Simulation summary

PtNiMo₂ (P2/m), superlattice with a 4 + 4 repeat / PBEsol / heat of formation: -0.17 eV per atom
PdNiSc₂ (P4/mmm), superlattice with a 1 + 1 repeat / HSE06 (remark: doubtful: it includes the strain energy of another functional's geometry) / heat of formation: -0.78 eV per atom
HfRhPdAg (Pmmm) / SOGGA / heat of formation: -0.63 eV per atom
Cr₂V (Fd-3m) / RPA@r²SCAN / heat of formation: 0.07 eV per atom
A15 GaMo₃ / OFR2 (remark: doubtful: it includes the strain energy of another functional's geometry) / heat of formation: -0.18 eV per atom; vs measured: formation enthalpy = -66.4 kJ/mol, or -0.172 eV/atom (powder, high-temperature direct synthesis calorimetry)
RuNiAu2 (P4mm) / PET-OMat-S (machine-learned potential) / heat of formation: 0.18 eV per atom
Ga2SnBi2 (I4/mmm) / vdW-DF-cx / heat of formation: 0.08 eV per atom
RuTaGe (Pnma) / vdW-DF3-opt2 (remark: doubtful: it includes the strain energy of another functional's geometry) / heat of formation: -0.35 eV per atom